ThCr2Si2-type LaCo2Si2 (I4/mmm): theory against experiment

### Lattice constant c
| source | value | notes |
|---|---|---|
| GGA-PBEsol | 10.08 Å | calculated |
| r²SCAN | 10.29 Å | calculated |
| GGA-PBE | 10.2 Å | calculated |
| experiment | 10.08 Å | diffraction |

### Volume
| source | value | notes |
|---|---|---|
| HSE | 15.75 Å³/atom | calculated |
| BEEF-vdW | 16.14 Å³/atom | calculated |
| r²SCAN | 16.21 Å³/atom | calculated |
| GGA-PBE | 16.14 Å³/atom | calculated |
| PET-OMat-S (machine-learned potential) | 16.13 Å³/atom | calculated |
| revPBE | 16.47 Å³/atom | calculated |
| GGA-PBEsol | 15.57 Å³/atom | calculated |
| r2SCAN+rVV10 | 15.87 Å³/atom | calculated |
| PET-OMAD-S (machine-learned potential) | 15.53 Å³/atom | calculated |
| HISS | 15.63 Å³/atom | calculated |
| PET-MAD-S 1.6 (machine-learned potential) | 15.97 Å³/atom | calculated |
| LDA | 15.22 Å³/atom | calculated |
| optB88-vdW | 16.33 Å³/atom | calculated |
| WC | 15.73 Å³/atom | calculated |
| experiment | 16.27 Å³/atom | diffraction |

### Lattice constant a
| source | value | notes |
|---|---|---|
| GGA-PBEsol | 3.929 Å | calculated |
| GGA-PBE | 3.975 Å | calculated |
| r²SCAN | 3.942 Å | calculated |
| experiment | 4.018 Å | diffraction |